First-principles data

SrAlSiN3 (Cc); an estimate of Ce³⁺'s light (PBEsol ΔSCF and a learned potential's force constants); estimated ΔE_Stokes(Ce³⁺): 0.42 eV; estimated FWHM of each of the two Ce³⁺ emission bands at 300 K: 258 meV
PtSr2O4 (Pbca, No. 61), gap: HSE06, wavelength: 589, thickness: 500; r2SCAN with independent particles and HSE06's gap; spread in the absorption edge across light polarizations: 0.55 eV; absorption coefficient at 589 nm: 0.09 per μm; maximum theoretical power conversion efficiency (PCE) of a solar absorber layer 500 nm thick: 13.5 %; ε∞ (IPA): 5.68
ScCuS2 (P-3m1, No. 164); r2SCAN+rVV10; net magnetic moment μ: 0.00 Bohr magnetons per atom
t-lanthanum orthoniobate, (001) surface; DFT-r2SCAN; E_vac − E_VBM: 7.14 eV
VNiAgO4 (P4_122, No. 91); DFT-r2SCAN; average surface energy of the equilibrium crystal shape: 0.74 J m⁻²; equilibrium crystal shape (ECS) flatness: 1; elongation of the equilibrium crystal shape: 1.11; nanoparticle formation energy (size 5 nm): -1.572 eV/atom
Ga4Fe10Te3 (P6_3/m, No. 176); DFT-r2SCAN; largest atomic magnetic moment: 2.73 μ_B; μ0M: 1.13 T; magnitude of the spin polarisation P at the Fermi energy: 19 %; energetic preference for ferromagnetism over the lowest-lying alternative ordering: 33 meV per magnetic atom
In2Sc4N3 (P-3m1, No. 164); DFT-r2SCAN; formation energy per atom: -1.55 eV/atom
HgCdSi2As4 (Pc); DFT-HSE06; computed energy band gap: 1.09 eV
Ba3CoO5 (I4/mcm); r2SCAN+U; G: 38 GPa; Young's modulus E: 99 GPa
In2AuPdRh (Pmc2_1, No. 26), (010) surface; r2SCAN+rVV10; surface formation energy: 1.37 J m⁻²
PZT 75/25 (I4mm, No. 107), (101) surface; DFT-r2SCAN; surface formation energy: 1.01 J m⁻²
TiGe7Si8S32 (P-4, No. 81); r2SCANh; formation energy per atom: -0.64 eV/atom